As measured, unstrained MoGe2 (Pnma) has a volume of 15.65 Å³/atom (diffraction). According to PBEsol, β-molybdenum digermanide (biaxial ε∥ = +1.2%, (100) plane) has a cell volume per atom of 15.1 Å³ per atom.
At the SevenNet-l3i5 (machine-learned potential) level, rhombohedral Al2 Ba1 Ge1 O6 in R-3 shows a cell volume per atom of 13.7 Å³ per atom.
Experimentally, SiC (P3m1) has a volume of 10.33 Å³/atom (diffraction). At the Tersoff (force field) level, 36H-silicon carbide shows a cell volume per atom of 10.1 Å³ per atom.
At the PET-OMat-S (machine-learned potential) level, monoclinic Hf1 Nb2 Ta1 W4 in C2/m shows a cell volume per atom of 17.4 Å³ per atom.
At the PBEsol+D3(BJ) level, C5H9NSe3S in P1 shows a cell volume per atom of 11.6 Å³ per atom.
According to r2SCAN, rhombohedral Cd5 S4 Se1 in R3m (biaxial ε∥ = +0.5%, (0001) plane) has a cell volume per atom of 26.3 Å³ per atom.
According to PBEsol, tetragonal O10 Y1 Zr4 in I4/m has a cell volume per atom of 11.2 Å³ per atom.
At the r2SCAN level, tetragonal In1 Rh2 V2 in I4/mmm shows a cell volume per atom of 14.8 Å³ per atom.
At the HSE06 level, tetragonal Ca1 Nb2 O8 Sn1 in I-4m2 shows a cell volume per atom of 13.6 Å³ per atom.
According to PBEsol, rhombohedral Fe3 Rh1 Si4 in R3 has a cell volume per atom of 11.3 Å³ per atom.
In experiments on unstrained SiO2 (P3221), the volume is 12.57 Å³/atom (diffraction). At the HSE06 level, hexagonal silica in P6₃22 (uniaxial [1-100] strain of -1%) shows a cell volume per atom of 15.8 Å³ per atom.
According to SevenNet-l3i5 (machine-learned potential), orthorhombic Ga5 Hf3 in Pmmm has a cell volume per atom of 17.9 Å³ per atom.
According to r2SCAN, tetragonal Ca2 Ga3 Mg1 Pd4 in P-4m2 has a cell volume per atom of 19.0 Å³ per atom.
At the HSE06 level, tetragonal Ca3 Hf2 S7 in I4/mmm shows a cell volume per atom of 23.9 Å³ per atom.
According to SevenNet-l3i5 (machine-learned potential), tetragonal Cs4 Cu1 K1 O2 Se1 in P4/mmm has a cell volume per atom of 35.6 Å³ per atom.
According to r2SCAN, Pb4Se3Te in Cm (remark: doubtful: the cells may differ in a second way, such as a distortion that only some of them made, so their differences needn't come from the stated change) has a cell volume per atom of 31.2 Å³ per atom.
According to r2SCAN, monoclinic Bi2 O10 S3 in C2/c has a cell volume per atom of 13.9 Å³ per atom.
According to MACE-MPA-0 (machine-learned potential), tetragonal Ag1 Li1 Mo1 O4 in I-4 has a cell volume per atom of 16.9 Å³ per atom.
At the PBEsol level, triclinic In4 O11 Ta2 in P-1 shows a cell volume per atom of 12.5 Å³ per atom.
As measured, ZnTe (F-43m) has a volume of 28.08 Å³/atom (diffraction). According to PBEsol, zinc-blende ZnTe has a cell volume per atom of 27.9 Å³ per atom.
According to PBEsol, orthorhombic Al1 Cu2 Se4 Tl1 in Ama2 has a cell volume per atom of 23.3 Å³ per atom.
At the PET-OMat-S (machine-learned potential) level, monoclinic Mn1 Ni10 in C2/m shows a cell volume per atom of 10.9 Å³ per atom.
At the TM level, rhombohedral Fe1 Mn1 in R-3m (remark: doubtful) shows a cell volume per atom of 10.5 Å³ per atom.
According to PBEsol, monoclinic Ag1 Au1 Pd2 Pt7 in Cm (biaxial ε∥ = +0.5%, (010) plane) has a cell volume per atom of 15.2 Å³ per atom.
According to r2SCAN, tetragonal Ag1 Fe1 O4 in I-4 (biaxial ε∥ = +0.8%, (100) plane) has a cell volume per atom of 14.2 Å³ per atom.
According to PET-OMat-S (machine-learned potential), rhombohedral Co2 Ge3 Pt5 Si5 in R3m has a cell volume per atom of 16.5 Å³ per atom.
Experimentally, unstrained CeSi (Pnma) has a volume of 24.42 Å³/atom (diffraction). According to PBEsol, orthorhombic cerium monosilicide in Pnma (uniaxial [010] strain of -0.8%) has a cell volume per atom of 22.2 Å³ per atom.
At the r2SCAN level, Ca2Au4GaGe3 in P-4m2 (+1% uniaxial strain along [001]) shows a cell volume per atom of 20.4 Å³ per atom.
According to MACE-MPA-0 (machine-learned potential), cubic Br6 Ca1 K2 Pb1 in Fm-3m has a cell volume per atom of 40.0 Å³ per atom.
At the r2SCAN level, tetragonal Ge1 Ti2 in I4/mcm shows a cell volume per atom of 16.1 Å³ per atom.
At the MACE-MPA-0 (machine-learned potential) level, tetragonal Ir4 Nb5 Pd1 in P4/mmm (uniaxial [001] strain of +1%) shows a cell volume per atom of 16.3 Å³ per atom.
At the PET-MAD-S 1.6 (machine-learned potential) level, tetragonal Hf1 O6 Pb2 Ti1 in P4/mmm (P4/mmm chemical order, 67% hetero-pairs) shows a cell volume per atom of 13.1 Å³ per atom.